DFT results

| Compound | Symmetry | Case | Theory | Result | measured |
|---|---|---|---|---|---|
| hexagonal barium metatitanate | P63/mmc, No. 194 | -1% uniaxial deformation along [1-100] | GGA-PBE | atomic volume 13 Å³/atom | unstrained BaTiO3 (P63/mmc): volume = 13.21 Å³/atom (296 K, diffraction) |
| diplatinum silicide (Pt2Si) | P63/mmc, No. 194 | external pressure of 20 GPa | r²SCAN | ρ_calc 16.97 g/cm3; mean first-shell distance at the Pt site 2.719 Å | Pt2Si (α, ZrH2 type, I4/mmm) at ambient pressure: density = 15.196 g/cm³ (at 34 at.% Si, X-ray density) |